We ran r²SCAN on the triclinic ordered Hf0.75Ti0.25O2 (11-2) surface (P-1) and found that its E_surf is 1.26 J/m2.

We ran RPBE on the hexagonal AlZr3N2 (0001) surface (P6_3/mmc) (slab: large) and found that its RPBE Ead(CO) is -3.038 eV.

When Zr2CuGeSi3 (Cmcm) is calculated with r²SCAN, the atomic volume is 16.3 Å³/atom.

We ran r2SCAN+rVV10 on the (10-1) surface of Y6As5Te (C2/m) and found that its work function Φ is 3.47 eV.

We ran r2SCAN+rVV10 on orthorhombic ScTe5 (Cmcm) and found that its bulk modulus K is 24 GPa.

When the orthorhombic SrPdIn (210) surface (Pnma) is calculated with r2SCAN+rVV10, the work function Φ is 3.26 eV.

When an O interstitial defect in tetragonal Fe4Pt (I4/m) is calculated with r²SCAN (remark: with a doubt in its output), the binding energy of an extra oxygen atom to the host lattice is 0.86 eV.

We ran DFT-LDA on Mo2GaC MAX phase and found that its total magnetic moment per atom is 0.00 μB per atom.

When tetragonal ordered Ge0.75Si0.25 (P-4m2) is calculated with HSE, the atomic volume is 22.1 Å³/atom.

We ran r²SCAN on orthorhombic Ti5Ge (Cmmm) and found that its largest site-resolved magnetic moment is 0.55 μB, its magnetization is 0.00 T, its magnitude of the spin polarisation P at the Fermi energy is 0.00 % and its energy of the lowest non-ferromagnetic order relative to the ferromagnetic state is -6 meV per magnetic atom.

When α-MnS (start: HSE06) is calculated with spin-polarised G0W0@HSE06, the E(lowest unoccupied d) − E_CBM (G₀W₀/HSE06) is 0.00 eV.

As measured, HgCr2O4 (Fd-3m) has an ordered moment of 1.74 μB (for Cr, assuming a single magnetic phase, at a low temperature, by neutron diffraction, on a polycrystal). We ran r²SCAN on cubic HgCr2O4 (Fd-3m) (remark: the magnetic order is undecided) and found that its largest site-resolved magnetic moment is 2.47 μB, its magnetization is 0.85 T and its energy of the lowest non-ferromagnetic order relative to the ferromagnetic state is -1 meV per magnetic atom.

When Fe7Ni5 (P4/mmm) is calculated with r²SCAN, the formation energy is -0.08 eV per atom.

When orthorhombic NaPb3Te4 (Cmmm) is calculated with r2SCAN+rVV10, the calculated density is 7.30 g/cm3, the decomposition energy ΔEd (compound minus competing phases) is 48 meV per atom, the atomisation energy per atom is 3.09 eV per atom and the Fermi-level density of states is 0.73 per eV per atom.

When La2MoN3 (Immm) is calculated with r2SCAN, harmonic, the min. optical phonon freq. at Γ (DFT-r2SCAN, neg. if imag.) is 105 1/cm, the ω_max(Γ) (r2SCAN, no LO-TO splitting) is 590 1/cm, the minimum r2SCAN phonon frequency at cell-doubling zone-boundary points (negative if imaginary) is -53 1/cm, the frequency of the most unstable phonon mode from r2SCAN (negative, or 0 if all modes are stable) is -53 1/cm and the max. phonon freq. (r2SCAN) is 726 1/cm.

We ran r²SCAN on the triclinic ordered AgGa0.0625Al0.9375Se0.5S1.5 (1-32) surface (P1) and found that its E_surf is 0.51 J/m2.

We ran r2SCAN+rVV10 on orthorhombic ordered HgTe0.5S0.5 (Pna2_1) and found that its atomic volume is 29.9 Å³/atom.

We ran r²SCAN on triclinic PtSi29N40 (P1) and found that its formation energy is -1.16 eV per atom.

We ran r²SCAN on monoclinic Ag2GeTeS2 (Cc) and found that its atomic volume is 25.2 Å³/atom.

Experiment gives SrSnO3 (Pnma) a volume of 13.13 Å³/atom (diffraction). We ran HSE on cubic SrSnO3 (Pm-3m) and found that its atomic volume is 13.3 Å³/atom.

When the (10-11) surface of PtBrCl (R-3m) is calculated with r2SCAN+rVV10, the E_surf is 0.14 J/m2.

When tetragonal Zr4PdSi (P4/mcc) is calculated with r²SCAN, the modulus of rigidity is 51 GPa and the Young's modulus is 136 GPa.

When FeTeSe (P213) is calculated with r2SCAN+rVV10, the calculated density is 8.05 g/cm3, the decomposition energy ΔEd (compound minus competing phases) is 87 meV per atom and the atomisation energy per atom is 3.55 eV per atom.

We ran r²SCAN on monoclinic AgV4O10 (Cm) and found that its formation energy is -2.30 eV per atom.